First-principles data

Q: What does HSE06, with r2SCAN's spin-orbit correction give for Hf3SiO8 (space group P-43m)?
A: The calculated band gap in the photodiode is 6.03 eV.

Task: estimate the HSE06 hybrid DFT result for rhombohedral CsLaS2 (space group R-3m).
Answer: calculated least direct gap 3.57 eV

Q: What does HSE06 hybrid DFT give for wolframite-type manganese molybdate (space group P2/c) (temperature: 300) (remark: without scattering by spins)?
A: The lattice thermal conductivity in its best direction at 300 K by the Boltzmann equation in HSE06 is 4.76 W/(m K), the mean lattice thermal conductivity with one isotope of each element at 300 K by the Boltzmann equation in HSE06 is 3.11 W/(m K), the lattice thermal conductivity along a at 300 K by the Boltzmann equation in HSE06 is 3.03 W/(m K), the lattice thermal conductivity along b at 300 K by the Boltzmann equation in HSE06 is 1.56 W/(m K) and the lattice thermal conductivity along c at 300 K by the Boltzmann equation in HSE06 is 4.71 W/(m K).

Task: estimate the r2SCAN meta-GGA result for layered lithium niobite.
Answer: shear modulus 111 GPa and Young's modulus 272 GPa

Q: What does r2SCAN meta-GGA give for orthorhombic lithium metathiogermanate (space group Cmc21)?
A: The bulk modulus is 37 GPa.

In the lab, NbFeSb (F-43m) shows a thermal conductivity of 17 W/(m K) (polycrystal, 295 K).
Q: What does Boltzmann equation in r2SCAN give for niobium iron antimonide half-Heusler?
A: The share of the lattice thermal conductivity that is tunnelling between modes at 300 K by the Boltzmann equation in r2SCAN is 0.00 %, the ratio of the best direction's lattice thermal conductivity to the worst's at 300 K by the Boltzmann equation in r2SCAN is 1.00, the lattice thermal conductivity in its worst direction at 300 K by the Boltzmann equation in r2SCAN is 30.56 W/(m K), the mean width of the phonons, as a share of their frequency, at 300 K by the Boltzmann equation in r2SCAN is 0.50 % and the mean lattice thermal conductivity in r2SCAN at 300 K is 30.56 W/(m K).

Task: estimate the r2SCAN meta-GGA result for PbY2Si2Se8 (space group Cc).
Answer: electronic permittivity 7.40

Q: What does r2SCAN+D4 give for orthorhombic Nb2AsS10 (space group P21212) (orbitals: As Nb S)?
A: The calculated excess of a free layer's least direct gap over its band gap is 0.04 eV, the depth of a free layer's highest filled level below the vacuum's is 5.32 eV, the step in the vacuum level across a free layer is 0.00 eV, the calculated excess of a free layer's band gap over the crystal's is 0.29 eV and the net moment of a free layer is 0 μB per nm².

Task: estimate the r2SCAN meta-GGA result for the (110) surface plane of orthorhombic LaNiSi2 (space group Cmcm) (spin-restricted).
Answer: work function 2.74 eV

Task: estimate the r2SCAN meta-GGA result for orthorhombic NaCdAs (space group Pnma).
Answer: magnetic moment 0.00 μB/atom

Q: What does r2SCAN meta-GGA give for the (112) surface plane of tetragonal Rh3Cu (space group I4/mmm)?
A: The work function is 5.09 eV.

Task: estimate the r2SCAN+rVV10 result for orthorhombic strontium selenogallate (space group Cccm).
Answer: volume 26.5 Å³/atom

Task: estimate the r2SCAN meta-GGA result for Sr4Ag3Mn2O4S4 (space group Ibam).
Answer: magnetic moment 0.00 μB/atom

Q: What does r2SCAN+rVV10 give for CuHgSeI (space group Pna21)?
A: The density is 7.07 g/cm³, the energy above competing phases is 14 meV/atom and the cohesive energy is 2.50 eV/atom.

Task: estimate the r2SCANh result for SrCa(O2)2 (space group C2) (remark: without LO-TO splitting).
Answer: highest zone-center phonon 923 cm-1

Task: estimate the an index that was given by hand result for cubic BAs (space group F-43m) (gap: HSE06, wavelength: 365, pitch: 164, height: 292) (remark: with an index that was given by hand).
Answer: efficiency of a flat lens's zone at 365 nm 75 %, film's refractive index n at 365 nm 3.60 and film's extinction coefficient k at 365 nm 0.00

Task: estimate the DD-r2SCANH with spin-orbit coupling result for rhombohedral In6MoO12 (space group R-3).
Answer: calculated band gap 4.21 eV

Task: estimate the Eliashberg theory (on r2SCAN's linear response, with PBEsol's spin-orbit correction) result for orthorhombic Sc3SbTe2 (space group Immm).
Answer: Sommerfeld coefficient γ in r2SCAN, with any correction for spin-orbit coupling 12.38 mJ/(mol K²), superconducting temperature by anisotropic Eliashberg theory in r2SCAN, with any correction for spin-orbit coupling 0.2 K, electron-phonon coupling λ 0.38, superconducting temperature by isotropic Eliashberg theory 0.2 K, London penetration depth without defects in r2SCAN, with any correction for spin-orbit coupling 56 nm and coherence length without defects in r2SCAN, with any correction for spin-orbit coupling 2812 nm

Q: What does r2SCAN+rVV10 give for orthorhombic YIrGe (space group Pnma)?
A: The bulk modulus is 149 GPa.

Task: estimate the r2SCAN meta-GGA result for the (0001) surface plane of trigonal Mg4Nb2O9 (space group P-3c1).
Answer: ionization potential 5.70 eV

Task: estimate the r2SCAN meta-GGA result for orthorhombic ordered PbZr0.4Ti0.6O3 (space group Cmm2).
Answer: density 7.81 g/cm³, energy above competing phases 17 meV/atom and cohesive energy 5.89 eV/atom

Task: estimate the r2SCAN meta-GGA result for hexagonal YAgO2 (space group P63/mmc).
Answer: density 5.76 g/cm³, energy above competing phases -6 meV/atom and cohesive energy 5.65 eV/atom

Q: What does r2SCAN+U give for tetragonal ordered Ba0.5Sr0.5CuO2 (space group P4/mmm)?
A: The volume is 14.1 Å³/atom.

Q: What does r2SCAN+DMFT at 600 K with a fixed double counting, paramagnetic, with an assumed rate for phonons give for L10 MnPd (space group P4/mmm) (double counting: fixed, bands: r2scan, kelvin: 600)?
A: The resistivity at 600 K by DMFT is 115 μΩ cm and the Seebeck coefficient at 600 K by DMFT is 23.9 μV/K.

Q: What does r2SCAN meta-GGA give for the (201) surface plane of monoclinic Zn2Sn2As3N (space group C2)?
A: The surface energy is 0.71 J/m2.

Task: estimate the r2SCAN+U result for the (101) surface plane of tetragonal Li3CuO3 (space group P42/mnm).
Answer: ionization potential 4.99 eV

Task: estimate the r2SCANh result for cubic Ba2CaTeO6 (space group Fm-3m).
Answer: formation energy -2.63 eV/atom

Q: What does r2SCAN meta-GGA give for the (001) surface of Mn2Pd9Sb (space group P4/mmm)?
A: The work function is 4.43 eV.

Q: What does AMSET without the carriers' screening of phonons (r2SCAN's bands fitted to HSE06's, with spin-orbit coupling) give for trigonal Y2ScN3 (space group P-3m1)?
A: The share of polar phonons in the pure crystal's scattering of electrons at 900 K is 98 %, the ratio of the best axis's peak power factor with electrons at 900 K by AMSET to the worst axis's at that doping is 1.1, the peak power factor with electrons at 900 K by AMSET along the best axis is 22.8 μW/(cm K²), the conductivity with 10¹⁹ electrons per cm³ at 900 K by AMSET is 62 S/cm and the mobility with 10¹⁹ electrons per cm³ at 900 K by AMSET is 38 cm²/(V s).

Task: estimate the r2SCAN meta-GGA result for half-Heusler YPdBi (space group F-43m).
Answer: density 8.94 g/cm³ and energy above competing phases -136 meV/atom

Task: estimate the r2SCAN meta-GGA result for Co3Te8 (space group R-3) (remark: the magnetic order is undecided).
Answer: magnetic moment 0.09 μB/atom

Q: What does Eliashberg theory (on r2SCAN's linear response, with PBEsol's spin-orbit correction) give for tetragonal diplatinum silicide (space group I4/mmm)?
A: The Sommerfeld coefficient γ in r2SCAN, with any correction for spin-orbit coupling is 2.25 mJ/(mol K²), the superconducting temperature by anisotropic Eliashberg theory in r2SCAN, with any correction for spin-orbit coupling is 0.3 K, the electron-phonon coupling λ is 0.27, the superconducting temperature by isotropic Eliashberg theory is 0.0 K, the product of λ and the phonons' mean square energy in r2SCAN, with any correction for spin-orbit coupling is 117 meV² and the logarithmic mean energy of the phonons that couple in r2SCAN, with any correction for spin-orbit coupling is 11.9 meV.